Calculated properties

ScFeO3 (space group R3m, No. 160); HSE06; largest atomic magnetic moment: 3.84 μ_B; saturation magnetisation μ_0M_s: 0.00 T; energy of the lowest non-ferromagnetic order relative to the ferromagnetic state: -205 meV per magnetic atom; vs expt.: ScFeO3 (R3c): ordered moment 3.71 μB (for Fe, 5 K, neutron powder diffraction)
EuB2O3F2 (space group P321, No. 150); r2SCAN (remark: the magnetic order is undecided); largest atomic magnetic moment: 6.83 μ_B; saturation magnetisation μ_0M_s: 1.05 T; energy of the lowest non-ferromagnetic order relative to the ferromagnetic state: 0.0 meV per magnetic atom
Bi3Lu4 (space group I-43d, No. 220); r2SCAN; largest atomic magnetic moment: 0.34 μ_B; saturation magnetisation μ_0M_s: 0.17 T; unsigned degree of spin polarisation at EF: 11 %; energy of the lowest non-ferromagnetic order relative to the ferromagnetic state: 27 meV per magnetic atom
Rb2FeSO4F2 (space group P21/m, No. 11); r2SCAN+U (remark: the magnetic order is undecided); largest atomic magnetic moment: 3.47 μ_B; saturation magnetisation μ_0M_s: 0.28 T; energy of the lowest non-ferromagnetic order relative to the ferromagnetic state: 0.0 meV per magnetic atom
RuRbBrF5 (space group Amm2, No. 38); r2SCAN+rVV10; largest atomic magnetic moment: 1.56 μ_B; saturation magnetisation μ_0M_s: 0.00 T; energy of the lowest non-ferromagnetic order relative to the ferromagnetic state: -8 meV per magnetic atom
vanadium oxydichloride (space group C2/c, No. 15); r2SCAN+rVV10; largest atomic magnetic moment: 0.69 μ_B; saturation magnetisation μ_0M_s: 0.00 T; energy of the lowest non-ferromagnetic order relative to the ferromagnetic state: -5 meV per magnetic atom
Re5MnB2 (space group Amm2); r2SCAN; largest atomic magnetic moment: 2.67 μ_B; saturation magnetisation μ_0M_s: 0.00 T; unsigned degree of spin polarisation at EF: 0.0 %; energy of the lowest non-ferromagnetic order relative to the ferromagnetic state: -10 meV per magnetic atom
Co3Cs2S4 (space group Ibam, No. 72); r2SCAN+rVV10; largest atomic magnetic moment: 2.24 μ_B; saturation magnetisation μ_0M_s: 0.00 T; energy of the lowest non-ferromagnetic order relative to the ferromagnetic state: -156 meV per magnetic atom
KFeC2O6 (space group Pa-3, No. 205); r2SCAN; largest atomic magnetic moment: 3.98 μ_B; saturation magnetisation μ_0M_s: 0.00 T; energy of the lowest non-ferromagnetic order relative to the ferromagnetic state: -13 meV per magnetic atom
α-cobalt metavanadate; r2SCAN; largest atomic magnetic moment: 2.48 μ_B; saturation magnetisation μ_0M_s: 0.35 T; energy of the lowest non-ferromagnetic order relative to the ferromagnetic state: 1 meV per magnetic atom; vs expt.: ordered moment 4.77 μB (for Co, 4 K, neutron powder diffraction), saturation moment per atom 0.5 μB (powder, in a saturating field, 2 K, SQUID-VSM)
RuLi2SbO6 (space group R-3, No. 148); r2SCAN; largest atomic magnetic moment: 1.44 μ_B; saturation magnetisation μ_0M_s: 0.00 T; energy of the lowest non-ferromagnetic order relative to the ferromagnetic state: -133 meV per magnetic atom
CrWF6 (space group Fm-3m); r2SCAN+U; largest atomic magnetic moment: 2.36 μ_B; saturation magnetisation μ_0M_s: 0.00 T; energy of the lowest non-ferromagnetic order relative to the ferromagnetic state: -102.2 meV per magnetic atom
copper(II) chloride (space group I-42d, No. 122); r2SCAN; largest atomic magnetic moment: 0.53 μ_B; saturation magnetisation μ_0M_s: 0.00 T; energy of the lowest non-ferromagnetic order relative to the ferromagnetic state: -23.1 meV per magnetic atom; vs expt.: CuCl2 (C2/m): ordered moment 0.5 μB (for Cu, at 2 K, by neutron diffraction, on a powder)
iron(II) phosphite (space group C2/m, No. 12); r2SCAN+U; largest atomic magnetic moment: 3.49 μ_B; saturation magnetisation μ_0M_s: 0.00 T; energy of the lowest non-ferromagnetic order relative to the ferromagnetic state: -2 meV per magnetic atom
ordered TlNiBr0.5Cl2.5 (space group P4/mmm, No. 123); r2SCAN+rVV10; largest atomic magnetic moment: 1.50 μ_B; saturation magnetisation μ_0M_s: 0.00 T; energy of the lowest non-ferromagnetic order relative to the ferromagnetic state: -238 meV per magnetic atom
iron aluminate (space group I41/amd, No. 141); r2SCAN; largest atomic magnetic moment: 3.24 μ_B; saturation magnetisation μ_0M_s: 0.00 T; energy of the lowest non-ferromagnetic order relative to the ferromagnetic state: -24.6 meV per magnetic atom
V2NaHTe2 (space group P4/mmm, No. 123); r2SCAN+rVV10; largest atomic magnetic moment: 1.74 μ_B; saturation magnetisation μ_0M_s: 0.00 T; unsigned degree of spin polarisation at EF: 0.0 %; energy of the lowest non-ferromagnetic order relative to the ferromagnetic state: -370.3 meV per magnetic atom
La2CoN (space group P-3m1); r2SCAN (remark: the magnetic order is undecided); largest atomic magnetic moment: 1.59 μ_B; saturation magnetisation μ_0M_s: 0.06 T; unsigned degree of spin polarisation at EF: 19 %; energy of the lowest non-ferromagnetic order relative to the ferromagnetic state: -2 meV per magnetic atom
sodium chromium disulfide (space group Fd-3m, No. 227); r2SCAN; largest atomic magnetic moment: 2.86 μ_B; saturation magnetisation μ_0M_s: 0.50 T; energy of the lowest non-ferromagnetic order relative to the ferromagnetic state: 20 meV per magnetic atom; vs expt.: NaCrS2 (R-3m): ordered moment 2.48 μB (for Cr, powder neutron diffraction)
Zn5V4 (space group I4/mmm, No. 139); r2SCAN; largest atomic magnetic moment: 0.83 μ_B; saturation magnetisation μ_0M_s: 0.00 T; unsigned degree of spin polarisation at EF: 0.0 %; energy of the lowest non-ferromagnetic order relative to the ferromagnetic state: -5 meV per magnetic atom
Fe3V (space group Immm, No. 71); r2SCAN; largest atomic magnetic moment: 2.63 μ_B; saturation magnetisation μ_0M_s: 1.34 T; unsigned degree of spin polarisation at EF: 1 %
Ra2CoMoO6 (space group Fm-3m); r2SCAN+U; largest atomic magnetic moment: 2.66 μ_B; saturation magnetisation μ_0M_s: 0.00 T; energy of the lowest non-ferromagnetic order relative to the ferromagnetic state: -7 meV per magnetic atom
MnLiN (space group P42/mmc, No. 131); r2SCAN; largest atomic magnetic moment: 3.60 μ_B; saturation magnetisation μ_0M_s: 0.00 T; energy of the lowest non-ferromagnetic order relative to the ferromagnetic state: -650 meV per magnetic atom
Co2Cs5O7 (space group Fmm2, No. 42); r2SCAN+U; largest atomic magnetic moment: 2.84 μ_B; saturation magnetisation μ_0M_s: 0.00 T; energy of the lowest non-ferromagnetic order relative to the ferromagnetic state: -255 meV per magnetic atom
K3RuO4 (space group I-42m); r2SCAN; largest atomic magnetic moment: 0.48 μ_B; saturation magnetisation μ_0M_s: 0.00 T; energy of the lowest non-ferromagnetic order relative to the ferromagnetic state: -3 meV per magnetic atom
InCo4Se4 (space group Cmmm, No. 65); r2SCAN; largest atomic magnetic moment: 2.07 μ_B; saturation magnetisation μ_0M_s: 0.00 T; unsigned degree of spin polarisation at EF: 0.0 %; energy of the lowest non-ferromagnetic order relative to the ferromagnetic state: -28 meV per magnetic atom
Cr2SrO4 (space group Pmmn, No. 59); r2SCAN+U; largest atomic magnetic moment: 2.43 μ_B; saturation magnetisation μ_0M_s: 0.00 T; energy of the lowest non-ferromagnetic order relative to the ferromagnetic state: -30 meV per magnetic atom
Eu2O2(SO4) (space group C2/c); r2SCAN (remark: the magnetic order is undecided); largest atomic magnetic moment: 5.98 μ_B; saturation magnetisation μ_0M_s: 1.25 T; unsigned degree of spin polarisation at EF: 100 %; energy of the lowest non-ferromagnetic order relative to the ferromagnetic state: 0.0 meV per magnetic atom
Cr2NaO3 (space group P-3m1, No. 164); r2SCAN; largest atomic magnetic moment: 2.71 μ_B; saturation magnetisation μ_0M_s: 0.00 T
vanadium diiodide (space group P-3m1, No. 164); PBE+D3; largest atomic magnetic moment: 2.50 μ_B; saturation magnetisation μ_0M_s: 0.00 T; energy of the lowest non-ferromagnetic order relative to the ferromagnetic state: -38 meV per magnetic atom
Ga2Cu3FeTi2 (space group Pn-3m, No. 224); r2SCAN; largest atomic magnetic moment: 2.07 μ_B; saturation magnetisation μ_0M_s: 0.00 T; unsigned degree of spin polarisation at EF: 0.0 %; energy of the lowest non-ferromagnetic order relative to the ferromagnetic state: -30 meV per magnetic atom
FeLuSi (space group Pnma, No. 62); r2SCAN; largest atomic magnetic moment: 2.56 μ_B; saturation magnetisation μ_0M_s: 0.00 T; unsigned degree of spin polarisation at EF: 0.0 %; energy of the lowest non-ferromagnetic order relative to the ferromagnetic state: -43 meV per magnetic atom